* tetragonal WGe2 in I4/mmm, tetragonal, biaxial ε∥ = +2.4%, (110) plane: DFT-PBEsol calculated band-gap energy 0.00 eV
* C2N2O in Cmce: r2SCAN+D4 enthalpy of formation 0.48 eV atom⁻¹
* tetragonal Mn3Pt in P-4m2, tetragonal, +4.5% biaxial (100) strain at constant perpendicular cell length: MS-B86bl calculated band-gap energy 0.00 eV; vs measured: unstrained Mn3Pt (cubic L1_2, Pm-3m): band gap 0 eV (metallic, no gap)
* tetragonal VAu6Zn in P4/mmm, tetragonal: MACE-MPA-0 (machine-learned potential) enthalpy of formation -0.01 eV atom⁻¹
* B2 TiRu in Pm-3m: SCAN+rVV10 mean atomic volume 14.3 A^3/atom; vs measured: volume 14.47 Å³/atom (diffraction)
* monoclinic SnV2O6 in C2/c, monoclinic: PET-OMat-S (machine-learned potential) compression modulus 90 GPa
* NpNi2 in R-3m, +1% uniaxial strain along [0001]: PET-OMat-S (machine-learned potential) mean atomic volume 14.4 A^3/atom; vs measured: unstrained NpNi2 (Fd-3m): volume 14.90 Å³/atom (diffraction)
* rhombohedral C4F6 in R-3m, rhombohedral, biaxial ε∥ = +1%, (0001) plane: SevenNet-l3i5+D3(BJ) (machine-learned potential) mean atomic volume 13.2 A^3/atom
* tetragonal Co5Al4Si in P4/mmm, tetragonal: PET-OMat-S (machine-learned potential) (remark: without LO-TO splitting) ω_max(Γ) 391 cm^-1
* orthorhombic Zn2SSe in Cmc21, orthorhombic: Stillinger-Weber (force field) mean atomic volume 21.4 A^3/atom
* CdSnZn2Te4 in Aem2: DFT-HSE06 calculated band-gap energy 0.83 eV
* orthorhombic Sr2FeO3H in Immm, orthorhombic: SevenNet-l3i5 (machine-learned potential) compression modulus 119 GPa
* In5GaAlP7 in R3m, +1.2% biaxial strain in the (0001) plane: DFT-r2SCAN mean atomic volume 24.6 A^3/atom
* Bi2Si3O9 in P63/m, -1.2% uniaxial strain along [1-100]: DFT-r2SCAN mean atomic volume 13.7 A^3/atom
* cubic Mg6GeO8 in Fm-3m, cubic, biaxial ε∥ = -1.6%, (001) plane: r2SCAN+rVV10 electron effective mass m* 0.37 m_0
* tetragonal VFe6Ni7 in P4/mmm, tetragonal, at 1.5 gigapascals: DFT-r2SCAN net magnetic moment μ 1.51 Bohr magnetons per atom
* cubic TaRuCoGa in P-43m, cubic: DFT-PBEsol density 12.57 g/cm³, average nearest-neighbor distance ⟨dNN⟩ 2.566 angstrom, unit-cell edge length a 6.009 angstrom
* RbBrCl2 in R-3m: DFT-PBEsol (remark: without LO-TO splitting) ω_max(Γ) 276 cm^-1
* tetragonal Ti4FeRh in P4/mmm, tetragonal: MS-PBEl mean atomic volume 14.8 A^3/atom
* hexagonal Zr3IrCu2Al3 in P-62m, hexagonal, at 12 gigapascals: DFT-r2SCAN unit-cell edge length a 6.396 angstrom, c-axis length 3.983 angstrom, density 7.929 g/cm³, average nearest-neighbor distance ⟨dNN⟩ 2.552 angstrom, mean bond length between the Zr site and its 15 nearest neighbours 3.009 angstrom
* monoclinic Mo3Ni2AgAl15 in Cm, monoclinic: DFT-HSE06 (remark: doubtful: the cell isn't fully relaxed) DOS within ~0.4 eV of EF 0.373 states/eV per atom
* cubic NiGe in P213, cubic, [111] axis strained uniaxially by -2%: DFT-r2SCAN unit-cell edge length a 4.663 angstrom, density 8.608 g/cm³, average nearest-neighbor distance ⟨dNN⟩ 2.424 angstrom, minimum distance from Ni to its nearest neighbors 2.393 angstrom, longest Ni–X distance (X = first-shell neighbor) 2.935 angstrom, mean lateral strain ε_lat 0.735 %
* Co2In2SnSb in R3m: MACE-MPA-0 (machine-learned potential) mean atomic volume 19.7 A^3/atom
* tetragonal CrGa in P4/nmm, tetragonal: DFT-r2SCAN elastic stiffness constant C13 137.7 GPa, elastic stiffness constant C33 200.8 GPa, elastic stiffness constant C44 124.4 GPa, νH 0.279, longitudinal sound velocity vl (polycrystalline) 6.077 km/s, polycrystalline shear wave velocity 3.363 km/s